Calculated properties

With PBEsol, we obtain for Sr$_2$Ag$_2$AsPO$_8$ in #38 a lowest zone-center optical phonon frequency (negative if imaginary) of 35.95 cm-1, an average ε$_∞$ of 3.671 and a n$_∞$ (orientational average) of 1.916.

Calculations on Zn$_3$HgS$_3$Se in #38 with r²SCAN+SOC yield an electron band mass of 0.14 m_0.

With HSE06, we obtain for Ba$_3$As$_5$PN$_8$O$_6$ in #1 a calculated E$_g$ of 4.76 eV.

Calculations on BaPdAgGa in #160 with r²SCAN+SOC yield an atomic volume of 25.1 Å³ per atom.

Calculations on Tl$_2$AsF$_5$ in #107 with DD-PBE0 yield a calculated E$_g$ of 6.30 eV.

With PBEsol, we obtain for Li$_2$YGaTe$_4$ in #82 an electron band mass of 0.57 m_0.

With r2SCAN, we obtain for MoPd6Zn in P4/mmm a density of states N(E) averaged over approximately E$_F$ ± 0.2 eV of 0.488 states/eV per atom.

Calculations on SrRh2As2 in I4/mmm with r2SCAN yield a density of states N(E) averaged over approximately E$_F$ ± 0.2 eV of 0.621 states/eV per atom, an orientationally averaged unscreened plasma frequency of 4.236 eV, a basal-plane Drude plasma energy ħω_p of 4.220 eV, a c-axis Drude plasma frequency of 4.269 eV, an orientationally averaged ρλ figure of merit of 14.60 10⁻¹⁶ Ω m² and an in-plane ρ$_0$ × λ (⊥ c) of 13.99 10⁻¹⁶ Ω m².

Experiment gives CdS (F-43m) a band gap of 2.5 eV (cubic, direct). With DD-r²SCANH, we obtain for zinc-blende CdS in F-43m a calculated E$_g$ of 2.62 eV.

With PET-OMAD-S (machine-learned potential), we obtain for L10 TaIr (+1% uniaxial strain parallel to [100]) (remark: without LO-TO splitting) a highest-frequency Γ mode without LO–TO splitting of 181 cm-1.

Calculations on BaRh$_2$Si in #166 with PBEsol yield a density of states N(E) averaged over approximately E$_F$ ± 0.2 eV of 0.464 states/eV per atom, a Fermi-surface average of v$_F$ of 4.369 10⁵ m/s, an isotropic shear modulus μ (Hill approximation) of 24.69 GPa, a polycrystalline Young's modulus (Hill) of 66.43 GPa, an elastic stiffness c11 of 140.9 GPa and an elastic stiffness c12 of 55.67 GPa.

Calculations on GaAl$_4$P$_2$As$_3$ in #119 (+0.75% uniaxial strain parallel to [110]) with PBEsol yield a calculated smallest direct gap of 1.403 eV.

With r2SCAN, we obtain for Na$_2$AlGaSe$_4$ in #121 an atomic volume of 23.1 Å³ per atom.

Calculations on Sr$_5$MgO$_6$ in #12 with PBEsol yield an atomic volume of 15.6 Å³ per atom.

With PBEsol, we obtain for TiNb$_2$Al$_9$ in #69 a density of states N(E) averaged over approximately E$_F$ ± 0.4 eV of 0.285 states/eV per atom, an isotropic shear modulus μ (Hill approximation) of 104.4 GPa, a polycrystalline Young's modulus (Hill) of 245.6 GPa, a ν$_H$ of 0.176, a polycrystalline longitudinal sound velocity of 7.935 km s⁻¹ and a v$_t$ (polycrystal) of 4.977 km s⁻¹.

With HSE06, we obtain for Ca$_6$HfO$_8$ in #225 a formation energy from the elements of -3.15 eV per atom.

With LDA, we obtain for Sc$_2$YN$_3$ in #59 an atomic volume of 11.9 Å³ per atom.

Calculations on Sc$_2$RuMg$_2$ in #139 with HSE06 yield an atomic volume of 20.8 Å³ per atom.

Calculations on BaSF in C2/m with AFQMC yield a cohesive energy (E$_{coh}$) of 4.865 eV per atom.

With MS1, we obtain for Al8Sb5As3 in R3 a hole conductivity effective mass (directional harmonic mean) of 0.130 m_0 and a mixing energy relative to AlAs and AlSb in the Pa$\bar{3}$ structure of 30.14 meV per atom.

Calculations on Au$_2$CuSb$_2$Sn in #160 with PET-MAD-S 1.6 (machine-learned potential) yield an atomic volume of 23.6 Å³ per atom.

As measured, unstrained Ba2V3O9 (P21) has a volume of 14.70 Å³/atom (diffraction). With r²SCAN+D3(BJ)-ATM, we obtain for Ba$_2$V$_3$O$_9$ in #4 (+2.25% uniaxial strain parallel to [001]) an atomic volume of 14.9 Å³ per atom.

Calculations on Ag$_2$HgGeSSe$_3$ in #8 with PET-OMAD-S (machine-learned potential) yield an isotropic shear modulus μ (Hill approximation) of 14.34 GPa, a polycrystalline Young's modulus (Hill) of 39.46 GPa, a ν$_H$ of 0.376, a polycrystalline longitudinal sound velocity of 3.377 km s⁻¹, a v$_t$ (polycrystal) of 1.507 km s⁻¹ and a Debye characteristic temperature from elastic data of 173.3 K.

Calculations on AgHg$_2$Ga in #160 with PBEsol yield a density of states N(E) averaged over approximately E$_F$ ± 0.2 eV of 0.291 states/eV per atom, a Fermi-surface average of v$_F$ of 9.184 10⁵ m/s, an isotropic shear modulus μ (Hill approximation) of 12.59 GPa, a polycrystalline Young's modulus (Hill) of 35.58 GPa, an elastic stiffness c11 of 76.10 GPa and an elastic stiffness c12 of 59.81 GPa.